Within MACE-MPA-0 (machine-learned potential), CoPdNiSi6 (P3m1, #156) is found to have a bulk modulus of 168 GPa.

wurtzite zinc(II) oxide (P63mc, #186) was studied in DFT-PBEsol, where its bulk modulus equals 145 GPa. Experiment gives it a bulk modulus of 142.6 GPa (zincite, single crystal, 298 K, adiabatic, constant electric field).

TiNbVSi6 (P2, #3) was studied in SevenNet-l3i5 (machine-learned potential), where its bulk modulus equals 169 GPa.

Within DFT-PBEsol, chalcopyrite copper gallium telluride (I-42d, #122) is found to have a bulk modulus of 56 GPa. Experimentally, it has a bulk modulus of 51.5 GPa (from speeds of sound).

Ge2CO6 (C2, #5) was studied in DFT-r2SCAN, where its bulk modulus equals 81 GPa.

IrNi2Si6 (Immm, #71) was studied in PET-OMat-S (machine-learned potential), where its bulk modulus equals 163 GPa.

Mg3Lu (Pm-3m) was studied in r²SCAN+rVV10, where its bulk modulus equals 44 GPa.

NbGe2 (niobium digermanide) (Fddd, #70) was studied in MACE-MPA-0 (machine-learned potential), where its bulk modulus equals 181 GPa.

Within SevenNet-0 (machine-learned potential), CoPt2NiAl4 (Pm) is found to have a bulk modulus of 121 GPa.

RhNiAl2 (P4/mmm, #123) was studied in DFT-PBE, where its bulk modulus equals 176 GPa.

Within PBE+D3(BJ), CuSnO2 (P4mm, #99) is found to have a bulk modulus of 40 GPa.

Within PET-OMat-S (machine-learned potential), Ag2InGaTe4 (Aem2, #39) is found to have a bulk modulus of 36 GPa.

Within PET-OMAD-S (machine-learned potential), 6H-SiC (P63mc) is found to have a bulk modulus of 213 GPa. As measured, it has a bulk modulus of 218.4 GPa (6H, pressure derivative fixed at 4.19, XRD).

Within DFT-PBEsol, Ni (Fm-3m) is found to have a bulk modulus of 228 GPa. Measurements on Ni (Fm-3m) find a bulk modulus of 186 GPa.

Within DFT-PBE, Pb2SnTiO6 (P4mm, #99) is found to have a bulk modulus of 71 GPa.

Within PET-OMat-S (machine-learned potential), In3P2As (I-4m2, #119) is found to have a bulk modulus of 54 GPa.